First-principles data

Mo3N2 (R-3m), (10-11) surface, 7.3 Å film
functional: mBEEF
work function Φ: 4.52 eV

TaWMo (I4mm), (110) surface, 13.5 Å film
functional: DFT-LDA
remark: doubtful: it includes the strain energy of another functional's geometry
surface energy per unit area: 3.50 J m-2

Al2Te5 (C2/m)
functional: r2SCAN+D4
calculated E_g (direct): 1.644 eV

ordered Mg0.5Cd0.5S0.5Se0.5 (P3m1), Sb at the S position (SbS) (next to 3 Cd and 1 Mg), 1 in 8
functional: DFT (r2SCAN)
remark: doubtful: the moment doesn't fit the electron count, so bands are partly filled on this k-mesh
calculated largest eigenvalue gap in the neighborhood of the Fermi level: 1.034 eV
calculated E_LUMO − E_HOMO: 0.000 eV

TiP2O6F2 (P-3m1), sheet, 2 layers
functional: mTASK
electron band mass: 1.14 m0

RuPt5Ag4Cu4 (P1)
functional: HSEsol
remark: doubtful: it includes the strain energy of another functional's geometry
Pt3Ag2Cu2–Ru3Ag2Cu2 mixing energy (C2/m endmembers as reference): 9.171 meV per atom

Hg3AsS4Br (P63mc)
functional: DD-RSH-CAM
calculated largest eigenvalue gap in the neighborhood of the Fermi level: 2.661 eV
calculated E_LUMO − E_HOMO: 2.661 eV
experimental value: optical gap = 2.43 eV (taken as an indirect gap, at room temperature, from a Tauc plot of absorption, on a single crystal)

Lu2CaO4 (Cmcm)
functional: MACE-MPA-0 (machine-learned potential)
bulk modulus B: 132 GPa

scheelite LuPO4, neutral vacancy on the Lu sublattice (VLu), 24-atom cell
functional: SOGGA11
remark: doubtful: the moment doesn't fit the electron count, so bands are partly filled on this k-mesh
net spin magnetic moment per cell: 2.249 Bohr magnetons
largest atomic spin magnetic moment: 0.323 Bohr magnetons

HfSn2S6 (C2/m), sheet, 1 layer
functional: DFT-LDA
calculated band-gap energy: 0.84 eV

Sn2Ta(0001) surface (P6422), 9.8 Å film
functional: HSEsol+SOC
work function Φ: 4.35 eV

GaLa5Se4(100) surface (I4/m), 4.8 Å film
functional: HISS
calculated band-gap energy: 0.00 eV